Simulation summary

In the lab, unstrained Fe1 O6 Sr2 Ta1 (P21/c) shows a volume of 12.57 Å³/atom (diffraction). At the PET-OMat-S (machine-learned potential) level, tetragonal Fe1 O6 Sr2 Ta1 (P4/mmm) (+1% biaxial strain parallel to (001)) shows a V/N of 13.2 Å³/atom. According to MACE-MPA-0 (machine-learned potential), Hf5ZrGa2O2 (Amm2) has a V/N of 16.4 Å³/atom. According to WC, tetragonal ordered ZnSe<sub>0.2</sub>Te<sub>0.8</sub> (I-4) has a reciprocal of the direction-averaged inverse hole effective mass of 0.187 m0. At the PBEsol level, tetragonal P1 Zr3 (I-4) shows a formation energy of -0.91 eV per atom. According to rVV10, triclinic C<sub>17</sub>H<sub>22</sub>B<sub>10</sub> (P-1) (at p = 1.5 GPa) (remark: without LO-TO splitting) has a maximum zone-center phonon frequency (no LO-TO splitting) of 3168 cm^-1. According to PET-MAD-S 1.6+D3(BJ) (machine-learned potential), tetradymite-type Sb<sub>2</sub>SeTe<sub>2</sub> (R-3m) has a formation energy of -0.22 eV per atom. At the GAM level, rhombohedral Al2 C1 Cr5 N2 (R-3m) (without spin polarization) (remark: doubtful: it includes the strain energy of another functional's geometry) shows an E − E(FM start) of 248.7 meV per Cr atom. According to r²SCAN+D3(BJ)+SOC, rhombohedral Br1 C1 N1 (R3m) has a V/N of 21.7 Å³/atom. According to PBEsol, Ca2TiRh3 (R-3m) has an average DOS within approximately ±0.2 eV of the Fermi level of 0.793 states/eV per atom. As measured, Nb1 S2 (phase not stated) has a band gap of 0 eV (a metal, no gap). At the HSE12s level, rhombohedral Nb1 S2 (R-3m) shows a calculated VBM–CBM gap of 0.00 eV. According to mBEEF, tetragonal Sc1 Y1 Zn6 (P4/mmm) (remark: doubtful: it includes the strain energy of another functional's geometry) has a formation energy of -0.25 eV per atom. At the r2SCAN level, In4Ga3AlAs8 (P-4m2) (+1.5% uniaxial strain along [110]) shows a strain energy E<sub>s</sub> of 1.212 meV per atom and a uniaxial tensile stress (negative in compression) of 1.016 GPa. At the DD-r²SCANH level, monoclinic F4 Ge1 (C2/c) (+3% biaxial strain parallel to (010), zero out-of-plane strain) shows a calculated VBM–CBM gap of 13.36 eV. According to PET-OMat-S (machine-learned potential), rhombohedral Mg1 O6 Ta1 Ti2 (R3) (+1.6% biaxial strain parallel to (0001)) has a V/N of 11.1 Å³/atom. At the HSE06 level, monoclinic Bi1 Br1 Ca1 Se2 (C2/m) (-0.75% biaxial strain parallel to (001)) shows a calculated VBM–CBM gap of 2.30 eV. According to r²SCAN+rVV10, CdMg4Se3Te2 (Cm) has an effective mass of electrons of 0.19 m0. According to MEAM (force field), monoclinic Fe4 Mn1 (C2/m) (+3.6% biaxial strain parallel to (001), zero out-of-plane strain) has a strain energy E<sub>s</sub> of 33.08 meV per atom and an average in-plane normal stress (+ tensile, − compressive) of 11.35 GPa. At the r²SCAN+D3(BJ) level, monoclinic C<sub>2</sub>H<sub>2</sub>N<sub>6</sub>O<sub>4</sub> (P2<sub>1</sub>/c) (at p = 4 GPa) (remark: without LO-TO splitting) shows a maximum zone-center phonon frequency (no LO-TO splitting) of 3217 cm^-1. At the r2SCAN level, cubic Hf3 N1 Nb1 (Pm-3m) shows a V/N of 17.5 Å³/atom. At the LDA+SOC level, CoCuSb (F-43m) shows an average DOS within approximately ±0.2 eV of the Fermi level of 0.911 states/eV per atom. At the r2SCAN level, monoclinic Al1 Mo3 Pt1 Ti1 W2 (Pm) shows a unit-cell parameter a of 4.972 angstrom, a length of lattice vector b of 4.984 angstrom, a c-axis length of 4.990 angstrom, a calculated density of 12.43 g/cc, an average nearest-neighbor distance of 2.541 angstrom and a cell angle beta (conventional cell) of 90.10 deg. According to PBEsol, orthorhombic C1 Ga1 La1 Sc1 Y1 (Pmmm) (+1.6% biaxial strain parallel to (001), zero out-of-plane strain) has an average DOS within approximately ±0.4 eV of the Fermi level of 0.581 states/eV per atom, a strain energy E<sub>s</sub> of 5.589 meV per atom and an average in-plane normal stress (+ tensile, − compressive) of 2.733 GPa. According to r2SCAN, orthorhombic S3 Sn1 Sr1 (Cmcm) has a unit-cell parameter a of 3.822 angstrom, a length of lattice vector b of 12.69 angstrom, a c-axis length of 9.529 angstrom, a calculated density of 4.347 g/cc and an average nearest-neighbor distance of 2.652 angstrom. In the lab, I3 Si1 (R-3) shows a volume of 40.90 Å³/atom (173 K, diffraction). At the optPBE-vdW level, rhombohedral I3 Si1 (R-3) shows a V/N of 43.7 Å³/atom. At the r2SCAN level, LuSe2 (Pma2) shows a formation energy of -1.65 eV per atom. At the HSE06 level, Ru2CoPt4Al (P4/mmm) (remark: not the ground state; doubtful) shows a softest optical mode frequency at q = 0 (negative if unstable) of 74.73 cm^-1. According to PET-OMat-S (machine-learned potential), Cr3Si-type Nb<sub>3</sub>Pt (-1% biaxial strain parallel to (110)) has a strain energy E<sub>s</sub> of 3.556 meV per atom and an average in-plane normal stress (+ tensile, − compressive) of -3.323 GPa. At the WC level, monoclinic Cu2 Se3 Si1 (Cm) (Cm configuration, 50% heteroatomic pairs) shows a calculated VBM–CBM gap of 0.00 eV. According to r²SCAN+SOC, W2MoCo2Ni7 (C2/m) (-4.5% biaxial strain in the (010) plane) has an average DOS within approximately ±0.4 eV of the Fermi level of 0.950 states/eV per atom. According to r²SCAN+rVV10, orthorhombic Co1 Cu1 Se4 Sn1 (Imma) has a formation energy of -0.37 eV per atom. At the r²SCAN+SOC level, tetragonal Cr1 Pt1 (P4/mmm) shows a net magnetization of 0.00 μ_B/atom. At the PBEsol level, rhombohedral Co2 Hf1 Ni1 O6 (R3) (+2.4% biaxial strain parallel to (0001), zero out-of-plane strain) shows an average nearest-neighbor distance of 1.961 angstrom, a shortest Co nearest-neighbour distance of 1.938 angstrom and a maximum distance from Co to its first-shell neighbors of 2.013 angstrom.